1. PbSrNF (space group R3m): SevenNet-0 (machine-learned potential) (remark: doubtful: it relaxed to a cell whose proportions differ from the given one's by over 8%) volume 23.3 Å³ per atom
2. Ca<sub>3</sub>In<sub>2</sub>Sb<sub>4</sub> (space group #58): PBEsol volume 29.9 Å³ per atom
3. W<sub>2</sub>Mo<sub>2</sub>S<sub>3</sub>Te<sub>5</sub> (space group #6): rev-vdW-DF2 volume 22.5 Å³ per atom
4. HfZrNbN3 (space group P3m1), +2.4% biaxial strain in the (0001) plane: r2SCAN volume 11.7 Å³ per atom
5. Sn<sub>2</sub>CO<sub>6</sub> (space group #5): PBEsol volume 11.9 Å³ per atom
6. Ag3In5Sn3Sb (space group Amm2): PET-OMat-S (machine-learned potential) (remark: doubtful: it relaxed to a cell whose proportions differ from the given one's by over 8%) volume 27.4 Å³ per atom
7. FeCoMn<sub>2</sub> (space group #225): PBEsol volume 10.9 Å³ per atom
8. CsCl-type LaZn: LDA volume 24.8 Å³ per atom; vs measured: volume 26.37 Å³/atom (diffraction)
9. Si2C (space group P3m1), at 6 GPa: PBEsol volume 12.1 Å³ per atom
10. TlAlPAs (space group #31): PBE volume 25.8 Å³ per atom
11. LaGa2 (space group P6/mmm), +0.75% biaxial strain in the (0001) plane: r2SCAN volume 24.3 Å³ per atom; vs measured: unstrained LaGa2 (P6/mmm): volume 23.71 Å³/atom (diffraction)
12. SbBP<sub>2</sub> (space group #156): revPBE volume 21.4 Å³ per atom
13. MoRu (space group P-6m2), -1.2% biaxial strain in the (0001) plane: MACE-MPA-0 (machine-learned potential) volume 14.7 Å³ per atom
14. alpha-AlAsO<sub>4</sub>: PBE volume 14.6 Å³ per atom; vs measured: volume 13.63 Å³/atom (293 K, diffraction)
15. TiPtSi (space group #216): PBE volume 17.1 Å³ per atom
16. 4H-SiC (space group P63mc), -2.4% biaxial strain in the (0001) plane: PBEsol volume 9.9 Å³ per atom; vs measured: unstrained SiC (R3m): volume 10.36 Å³/atom (diffraction)
17. LaAl<sub>2</sub>C (space group #180): MACE-MPA-0 (machine-learned potential) volume 17.2 Å³ per atom
18. BaSi2 (space group Pnma): PET-MAD-S 1.6 (machine-learned potential) volume 29.4 Å³ per atom; vs measured: volume 29.03 Å³/atom (diffraction)
19. Zr<sub>2</sub>Ni (space group #140): optB88-vdW volume 18.2 Å³ per atom; vs measured: volume 18.32 Å³/atom (diffraction)
20. orthorhombic LaInO<sub>3</sub> (space group #62): PET-OMat-S (machine-learned potential) volume 14.5 Å³ per atom; vs measured: volume 13.97 Å³/atom (295 K, diffraction)
21. Ti<sub>4</sub>TaC<sub>5</sub> (space group #166): PBE volume 10.4 Å³ per atom
22. Cr<sub>2</sub>Sb<sub>2</sub>Al<sub>2</sub>O<sub>9</sub> (space group #55): PBE+U volume 12.9 Å³ per atom
23. CuInTe<sub>2</sub> (space group #166): PET-OMat-S (machine-learned potential) volume 25.2 Å³ per atom; vs measured: CuInTe2 (I-42d): volume 29.33 Å³/atom (diffraction)
24. Cd4Se3Te (space group Pmm2): Stillinger-Weber (force field) volume 29.2 Å³ per atom